DFT results

Rb4SSe(101) slab (space group P4/mmm), 4.5 Å thin film
functional: DFT-PBEsol
ionisation energy: 2.98 eV

Mo2WTa2S10 (space group Cm), 2D slab, 1L nanosheet
functional: HISS
calculated VBM–CBM gap: 0.00 eV

AuAgCa2As2, (11-20)-oriented slab, film thickness ~9 Å
functional: DFT (LDA)
calculated E_g (direct): 0.474 eV

SnCo2Hf4Sb (space group P-1)
functional: hybrid DFT (HSE06)
remark: doubtful: it includes the strain energy of another functional's geometry
formation energy per atom: -0.34 eV per atom

Zn3SSe2(010) slab (space group Cc), 17.6 Å thin film
functional: HISS
ionisation energy: 6.72 eV

WMo (space group Cmme), (010) surface, 4.5 Å film
functional: DFT-PBEsol
γ_surf: 3.21 J m-2

Cu3Ge(10-10) slab (space group P6_3/mmc), 13.6 Å thin film
functional: vdW-DF2
work function φ: 4.85 eV
lab value: Cu3Ge (Pmmn): work function = 4.47 eV (epitaxial film on sapphire, average value, Kelvin probe force microscopy)

CuSiO3 (space group Pmma), Mg-for-Si substitution, on 1 of 8 sublattice sites
functional: GW (G0W0 from HSE06)
remark: not the ground state; doubtful
calculated width of the largest electronic gap close to E_F: 2.477 eV
calculated HOMO-LUMO gap: 2.477 eV
lab value: undoped CuSiO3 (dehydrated dioptase, R-3): band gap = 3.52 eV (powder, 300 K, UV-VIS reflectance)

Sc3SiN, (100)-oriented slab, approximately 9 Å thick, indexed in the unit cell of the ordered structure
functional: MS0
electronic density of states near the Fermi level (within about 0.2 eV): 0.780 states/eV per atom

Zn2AgHf2(101) slab (space group P4/mbm), 10.2 Å thin film
functional: DFT (r2SCAN)
γ_surf: 1.96 J m-2

Bi2RuO6 (space group C2/m), S-for-Bi substitution (8-fold site), on 1 of 8 sublattice sites
functional: r²SCAN+rVV10
substitutional energy: 1.53 eV

AlCoV2 (space group I4/mmm)
functional: r²SCAN+rVV10
electronic density of states near the Fermi level (within about 0.4 eV): 0.752 states/eV per atom
spin polarisation near the Fermi level: -1.11 %
maximum local spin moment: 0.954 Bohr magnetons

AlGa3PAs3 (space group P3m1), Ge-for-P substitution, on 1 of 4 sublattice sites
functional: DFT (r2SCAN)
cell length a: 3.965 Å
lattice constant c: 13.12 Å
mean dopant–neighbour distance over the 4 closest atoms: 2.427 Å
lattice volume change on a per-atom basis: 0.812 %

MoPAs(010) slab (space group Cmc2_1), 17.2 Å thin film
functional: DFT-PBEsol
work function φ: 4.79 eV

GaCuCl2I2 (space group P1), Se-for-Cl substitution (site 1 of 2), on 1 of 12 sublattice sites
functional: DFT (r2SCAN)
substitutional energy: 1.69 eV

Pd3In (space group Pm-3m), (311) surface, 4.8 Å film
functional: r²SCAN+SOC
work function φ: 4.59 eV

SnPtMg2 (space group P4/mmm)
functional: revTPSS
electronic density of states near the Fermi level (within about 0.4 eV): 0.360 states/eV per atom

VHf4N4(100) slab (space group I4/m), 3.4 Å thin film
functional: DFT (r2SCAN)
γ_surf: 2.01 J m-2

GaFe6Mn (space group P-6m2)
functional: DFT-PBEsol
remark: doubtful
atomic volume: 10.8 Å^3/atom

CoCu2Sr2O2S2(100) slab (space group I4/mmm), 7.6 Å thin film
functional: HSE12
remark: doubtful
electron affinity (EA): 2.47 eV

Cu7Ag, (100)-oriented slab, film thickness ~7 Å
functional: DFT (r2SCAN)
electronic density of states near the Fermi level (within about 0.2 eV): 0.315 states/eV per atom

Sc2NbZn (space group P4/mmm), (110) surface, 8.7 Å film
functional: N12
γ_surf: 1.35 J m-2

Cr3W(110) slab (space group Fm-3m), 4.1 Å thin film
functional: DFT-PBEsol
γ_surf: 3.31 J m-2

LuLaO2Te (space group I4mm)
functional: B3PW91
calculated VBM–CBM gap: 2.52 eV